When PbS (Fm-3m) is measured, the band gap is 0.4 eV (298 K). According to HLE17, galena (lead(II) sulfide) [No. 225] (using the r2SCAN-rVV10 relaxed structure) has a calculated bandgap energy of 1.23 eV.
According to vdW-DF2, europium(II,III) sulfide [No. 220] has a net magnetic moment μ of 2.71 μ_B/atom.
As measured, Nb3Pb (Pm-3n) has a = 5.333 Å (diffraction). At the DFT (PBE) level, A15 Nb₃Pb shows a lattice constant a of 5.372 angstrom.
At the DFT (PBEsol) level, CuCd(SeO₃)₂ [No. 14] shows a calculated minimum vertical gap between the valence and conduction bands of 0.86 eV.
Experimentally, Mg3Bi2 (P-3m1) has a shear modulus of 13.4 GPa (resonant ultrasound spectroscopy) and a Young's modulus of 36 GPa (by resonant ultrasound spectroscopy). At the HSE06 hybrid DFT level, alpha-Mg3Bi2 [P-3m1] shows an isotropic modulus of rigidity of 15.3 GPa, a Young's modulus (isotropic average) of 40.8 GPa, an isotropic Poisson's ratio of 0.333, a second-order elastic constant C11 of 68.0 GPa, a second-order elastic constant C12 of 35.2 GPa and a second-order elastic constant C13 of 21.3 GPa.
As measured, LiMnPO4 (Pnma) has a = 10.456 Å (olivine, powder XRD, on the paper's own axes). According to HSE06 hybrid DFT, LMP [No. 62] has a lattice constant a of 10.461 angstrom, a cell length b of 6.100 angstrom and a c-axis length of 4.734 angstrom.
In the lab, RuP4 (P-1) shows a volume of 15.44 Å³/atom (diffraction). At the HSE06+D3 level, β-ruthenium tetraphosphide [No. 2] shows an average volume per atom of 14.9 Å³/atom.
According to PBE0, SrMn₂As₂ [No. 164] (remark: in its own antiferromagnetic order) has a net magnetic moment μ of 0.00 μ_B/atom.
Experiment gives InBr (Cmcm) a volume of 32.67 Å³/atom (diffraction). At the DFT (PBEsol) level, indium(I) bromide [No. 63] shows an average volume per atom of 30.2 Å³/atom.
At the PBE+D3 level, RTA (rubidium titanyl arsenate) shows a ΔE_f of -2.17 eV/atom.
In the lab, TaV2 (Fd-3m) shows a volume of 15.29 Å³/atom (diffraction). According to revPBE+D3, C15 TaV₂ [No. 227] has an average volume per atom of 14.3 Å³/atom.
In the lab, Ti2AlN (P63/mmc) shows a Debye temperature of 692 K (211 MAX phase, calorimetric). According to B3LYP, Ti₂AlN [No. 194] has a Θ_D of 737 K.
At the r2SCANh level, cobalt(II) carbonate [No. 167] shows a calculated bandgap energy of 3.34 eV.
In experiments on FeSb2S4 (Pnma), the Debye temperature is 247 K (orthorhombic berthierite, ceramic, calorimetric, heat capacity below 6 K). According to PBE+D3, berthierite (FeSb2S4) [Pnma] has a longitudinal velocity of sound of 4.50 km/s, a transverse sound velocity v_t of 2.54 km/s and a Θ_D of 312 K.
Measurements on Zn2In2S5 (R3m) find a = 3.85, c = 46.27 Å (diffraction). At the r2SCAN+rVV10 level, Zn₂In₂S₅ [No. 160] shows a lattice constant a of 3.864 angstrom and a c-axis length of 45.492 angstrom.
In experiments on La5Ge3 (P63/mcm), a = 8.96, c = 6.8 Å (hexagonal). According to HSE06+D3, La5Ge3 [P63/mcm] has a lattice constant a of 8.883 angstrom and a c-axis length of 6.750 angstrom.
At the AFQMC level, scheelite-type CaMoO4 [I41/a] (on the r2SCAN structure) shows an atomization energy per atom of 5.88 eV/atom.
As measured, RbI (Fm-3m) has a volume of 49.47 Å³/atom (diffraction). According to B3LYP, rock-salt RbI [Fm-3m] has an average volume per atom of 54.3 Å³/atom.
In the lab, Y2O3 (Ia-3) shows a longitudinal speed of sound of 6.876 km/s (polycrystal, 99.99% dense, ultrasonic pulse-echo), a transverse speed of sound of 3.67 km/s (polycrystal, 99.99% dense, ultrasonic pulse-echo) and a Debye temperature of 451 K. At the BEEF-vdW level, cubic yttria [No. 206] shows a longitudinal velocity of sound of 6.62 km/s, a transverse sound velocity v_t of 3.52 km/s and a Θ_D of 471 K.
When LuC2 (I4/mmm) is measured, the formation enthalpy is -117 kJ/mol (298 K). At the BEEF-vdW, with its ensemble's spread level, CaC2-type lutetium dicarbide shows a ΔE_f of -0.18 eV/atom.
In the lab, LiSrAl3N4 (P-1) shows a band gap of 4.7 eV. According to PBE0, LiSrAl3N4 [P-1] (on the r2SCAN structure) has a calculated bandgap energy of 4.82 eV.
Experiment gives Pb2VO2(SeO3)2Cl (P21) a = 8.333, b = 5.317, c = 10.71 Å (single crystal, 293 K, single-crystal X-ray diffraction, on the paper's own axes). At the BEEF-vdW level, Pb2VO2(SeO3)2Cl [P21] shows a lattice constant a of 8.634 angstrom, a cell length b of 5.414 angstrom, a c-axis length of 11.085 angstrom and a beta of 112.41 degrees.
At the r2SCAN+rVV10 level, Tl₂CeP₂S₇ [No. 14] shows a calculated minimum vertical gap between the valence and conduction bands of 0.94 eV.
In experiments on YAuGe (P63mc), the Debye temperature is 289 K (calorimetric, T^3 term of the low-temperature specific heat). According to r2SCAN+rVV10, YAuGe [No. 186] has a longitudinal velocity of sound of 4.26 km/s, a transverse sound velocity v_t of 2.33 km/s and a Θ_D of 281 K.
When BiSCl (Pnma) is measured, the volume is 25.33 Å³/atom (diffraction). At the MS2 level, demicheleite-(Cl) (bismuth sulfide chloride) shows an average volume per atom of 27.1 Å³/atom.
At the r2SCAN+D4 level, K2EuSiSe5 [P21/c] shows a lattice constant a of 11.646 angstrom, a cell length b of 9.817 angstrom, a c-axis length of 8.859 angstrom and a beta of 91.29 degrees.
At the SCAN level, tongbaite (chrome carbide) (remark: in its own antiferromagnetic order) shows a net magnetic moment μ of 0.00 μ_B/atom.
Measurements on TiPd (Pmma) find a = 4.56 Å (powder, X-ray diffraction, on the paper's own axes). At the revPBE level, B19 TiPd [No. 51] shows a lattice constant a of 4.619 angstrom, a cell length b of 2.818 angstrom and a c-axis length of 4.927 angstrom.
In the lab, FeTe2O5Br (P21/c) shows an ordered moment of 4.02 μB (single crystal, for Fe, amplitude of incommensurate modulated moment, combined 1.8 K and 5 K data, neutron diffraction). At the PBE+U level, FeTe2O5Br [P21/c] shows a spin magnetic moment of Fe of 3.84 μ_B.
At the PBE0 level, KAg₂SbS₃ [No. 2] shows a lattice constant a of 6.847 angstrom, a cell length b of 9.477 angstrom, a c-axis length of 11.087 angstrom, an α of 91.46 degrees, a beta of 92.53 degrees and an interaxial angle gamma of 89.94 degrees.
As measured, NaFeO2 (Pna21) has a = 5.672, b = 7.136, c = 5.377 Å (diffraction, on the paper's own axes). According to BEEF-vdW, sodium ferrite [No. 33] has a lattice constant a of 5.766 angstrom, a cell length b of 7.115 angstrom and a c-axis length of 5.467 angstrom.
According to revPBE+D3, 1T-zirconium diselenide has an average volume per atom of 23.4 Å³/atom.